Computed values

Within PBEsol+D3(BJ), AlKSe2 in I4/mcm, No. 140 is found to have an average volume per atom of 24 Å³ per atom.
sodium chloride in R3m, No. 160 ((11-20) plane strained biaxially by -3%) was studied in r2SCAN, where its average volume per atom equals 29 Å³ per atom. Measurements on unstrained NaCl (Fm-3m) find a volume of 22.43 Å³/atom (diffraction).
Within PBEsol, ZnBeSe2 in Pmc2_1, No. 26 is found to have an average volume per atom of 20 Å³ per atom.
Ni5Pt3Ge3Si5 in Cm, No. 8 (pressure: 9 GPa) was studied in PET-OMat-S (machine-learned potential), where its average volume per atom equals 13 Å³ per atom.
Mo3TiSSe7 in Pm, No. 6 was studied in rev-vdW-DF2, where its average volume per atom equals 20 Å³ per atom.
C28H26N4S4 in P-1 (at 1.5 GPa) was studied in LDA (remark: doubtful: the cell isn't fully relaxed), where its average volume per atom equals 9 Å³ per atom. Measurements on C28H26N4S4 (P-1) at ambient pressure find a volume of 10.55 Å³/atom (133 K, diffraction).
MgSrSi4 in P6/mmm, No. 191 was studied in r2SCAN, where its average volume per atom equals 20 Å³ per atom.
Within HSE06+D3, SiCl4 in I-43m (at 1 GPa) is found to have an average volume per atom of 30 Å³ per atom.
C8H6BrN3O2 in P-1, No. 2 ((001) plane strained biaxially by -1.2%) was studied in r²SCAN+D3(BJ), where its average volume per atom equals 11 Å³ per atom. Experimentally, unstrained C8H6BrN3O2 (P-1) has a volume of 11.27 Å³/atom (298 K, diffraction).
Within HISS, NbPd in P4/nmm is found to have an average volume per atom of 16 Å³ per atom.
Within PBEsol, Ca3BaO12 in C2, No. 5 is found to have an average volume per atom of 13 Å³ per atom.
Within r2SCAN, Ga6InAs3Sb4 in R3m, No. 160 is found to have an average volume per atom of 27 Å³ per atom.
Al3GaP2Sb2 in Amm2, No. 38 was studied in PBEsol, where its average volume per atom equals 24 Å³ per atom.
C20H8N2S4 in P2_1, No. 4 (pressure: 3 GPa) was studied in rVV10, where its average volume per atom equals 10 Å³ per atom. In experiments on C20H8N2S4 (P21) at ambient pressure, the volume is 12.16 Å³/atom (298 K, diffraction).
Within PET-OMat-S (machine-learned potential), Co4LaCaGe4 in P4/mmm, No. 123 is found to have an average volume per atom of 17 Å³ per atom.
ScLi3As2 in P-3m1, No. 164 was studied in HSE06, where its average volume per atom equals 16 Å³ per atom.
Ni2Y2CGe2 in C2/m, No. 12 (pressure: 16 GPa) was studied in PBEsol, where its average volume per atom equals 14 Å³ per atom.
Within PET-OMat-S (machine-learned potential), L12 Ni3Pt is found to have an average volume per atom of 12 Å³ per atom.
Hg2Cd2KP3 in R-3m, No. 166 was studied in r2SCAN, where its average volume per atom equals 25 Å³ per atom.
Within PBEsol, LuFeSi in Cmcm is found to have an average volume per atom of 16 Å³ per atom.
Co3PdPtNi3 in Fmmm was studied in EAM (force field), where its average volume per atom equals 12 Å³ per atom.
Au2VTa3 in P1, No. 1 was studied in PET-MAD-S 1.6 (machine-learned potential), where its average volume per atom equals 17 Å³ per atom.
Within r2SCAN, HgCs2Se2 in C2/m, No. 12 is found to have an average volume per atom of 44 Å³ per atom. In experiments on HgCs2Se2 (Pbam), the volume is 39.83 Å³/atom (100 K, diffraction).
Within SevenNet-l3i5+D3(BJ) (machine-learned potential), AgNCO in P2_1/m, No. 11 (pressure: 1.5 GPa) is found to have an average volume per atom of 14 Å³ per atom. Experimentally, AgNCO (P21/m) at ambient pressure has a volume of 14.89 Å³/atom (diffraction).
Within SevenNet-0 (machine-learned potential), Ga4Co5Fe in P4/mmm, No. 123 is found to have an average volume per atom of 12 Å³ per atom.
Within r2SCAN, Zr27O49 in P3m1, No. 156 is found to have an average volume per atom of 12 Å³ per atom.
CuAg7 in Cmmm, No. 65 was studied in r2SCAN, where its average volume per atom equals 17 Å³ per atom.
Within MACE-MPA-0 (machine-learned potential), Ga2InBSb4 in P-4m2, No. 115 is found to have an average volume per atom of 28 Å³ per atom.
Within r2SCAN, In4PAsSb2 in Aem2, No. 39 (pressure: 1 GPa) is found to have an average volume per atom of 30 Å³ per atom.
Within SevenNet-l3i5 (machine-learned potential), PtCo in P-3m1, No. 164 ((0001) plane strained biaxially by +1%) (remark: doubtful: it relaxed to a cell whose proportions differ from the given one's by over 8%) is found to have an average volume per atom of 14 Å³ per atom. In the lab, unstrained PtCo (P4/mmm) shows a volume of 13.34 Å³/atom (diffraction).
Within PBEsol, Pd2Ba2SeS3 in Ima2, No. 46 is found to have an average volume per atom of 25 Å³ per atom.
AuHgNi10 in C2/m, No. 12 was studied in SevenNet-l3i5 (machine-learned potential), where its average volume per atom equals 12 Å³ per atom.